DFT results

crystal, space group, system, theory, remark, result, lab value
CSe, "Pnma, orthorhombic", -, DD-r2SCANH, -, calculated energy gap 4.8 eV, -
InGa2N2As, "Imm2, orthorhombic", biaxially strained by +0.75% in the (001) plane, HSE06 hybrid DFT, -, mean density of states in a window of roughly ±0.2 eV centred on E_F 0.071 states/eV per atom; strain-induced change in total energy 0.769 meV/atom; mean in-plane normal stress in the tension-positive convention 1.045 GPa, -
MgZnIn4O8, "F-43m, cubic", -0.75% [111] uniaxial strain, r2SCAN meta-GGA, -, a-axis lattice constant 8.926 Å; density 6.324 g/cc; avg. NN distance r_NN 2.067 Å; shortest O nearest-neighbour distance 2.017 Å; largest O–ligand distance in the first coordination shell 2.184 Å; mean ε_trans 0.216 %, -
IGZO (InGaZnO4), "R3m, rhombohedral", -, evGW0@r2SCAN, -, calculated energy gap 3.3 eV, "InGaZnO4 (R-3m): band gap 3.27 eV (powder, optical gap)"
Ta2Zr5, "I4/mmm, tetragonal", -, PET-MAD-S 1.6 (machine-learned potential), -, softest optical mode frequency at q = 0 (negative if unstable) 50.94 cm^-1, -
Hf2VSi2Ge, "Cmmm, orthorhombic", -, r2SCAN+rVV10, -, formation energy from the elements -0.4 eV per atom, -
Nb3C2, "R3m, rhombohedral", using the Zr3C2 cell parameters, r2SCAN meta-GGA, -, out-of-plane (c-axis) ρλ product 17.03 10⁻¹⁶ Ω m², -
Rb2AgRhH6, "P-3m1, trigonal", biaxially strained by -4.5% in the (0001) plane, DFT (PBEsol), -, ε(0) 8, -
AcScSeO6, "P312, trigonal", -, r2SCAN+D3(BJ), -, average volume per atom 14 Å³ per atom, -
Pb4MgS3Se2, "I4mm, tetragonal", -, r2SCAN meta-GGA, -, m_h* (harmonic average over directions) 0.288 m0, -
PtB, P63/mmc, -, r2SCAN meta-GGA, doubtful; without LO-TO splitting, maximum zone-center phonon frequency (no LO-TO splitting) 644 cm^-1, -
Ca8Cu3Ag, P422, -, HSE06 hybrid DFT, doubtful, mean density of states in a window of roughly ±0.4 eV centred on E_F 0.632 states/eV per atom, -